{"formula": "ZrCl", "sg": "No. 166", "expt.": "volume = 22.37 Å³/atom (diffraction)", "xc": "rev-vdW-DF2", "volume per atom [A^3/atom]": 22}
{"formula": "BaLu2ThO6", "sg": "Pmn21", "xc": "HSE06", "heat of formation [eV/atom]": -3.5}